{"compound": "O₂Ti", "space_group": "P4₁2₁2", "system": "at 6 GPa", "method": "LDA", "V/N [A^3/atom]": 10.7, "measured": "O2Ti (P42/mnm) at ambient pressure: volume = 10.40 Å³/atom (diffraction)"}
{"compound": "Bi2Se", "space_group": "P-3m1", "system": "+2% biaxial strain in the (10-10) plane", "method": "PET-MAD-S 1.6 (machine-learned potential)", "V/N [A^3/atom]": 32.5}